1. sodium palladium antimonide Na<sub>2</sub>PdSb<sub>2</sub> (Cmcm): DFT-LDA theoretical density 5.44 g/cc, total DOS at the Fermi energy 0.22 per eV per atom
2. MgHfS3 (R-3): hybrid DFT (HSE06) calculated band gap 2.69 eV
3. dysprosium silver antimonide DyAgSb<sub>2</sub> (P4/nmm): DFT (r2SCAN) mean atomic volume 24.5 A^3/atom; vs observed: volume = 23.78 Å³/atom (diffraction)
4. NbGa2 (Cmmm): DFT (r2SCAN) total magnetic moment per atom 0.00 Bohr magnetons per atom
5. tetragonal iron nickel platinum nitride (Fe₂NiPtN) (P4/mmm, #123): DFT (PBE) theoretical density 11.10 g/cc, E<sub>compound</sub> − E<sub>competing</sub> phases 24 meV atom⁻¹, E<sub>coh</sub> per atom 5.22 eV/atom, total DOS at the Fermi energy 0.79 per eV per atom
6. AlCrVO7 (P1): DFT (r2SCAN) formation energy -2.37 eV/atom
7. hafnium cobalt hydride HfCoH<sub>3</sub> (Cmcm): DFT (PBE) mean atomic volume 7.8 A^3/atom
8. GeMn<sub>3</sub>O<sub>12</sub>Pr<sub>4</sub> (P-1): r2SCAN+U formation energy -2.93 eV/atom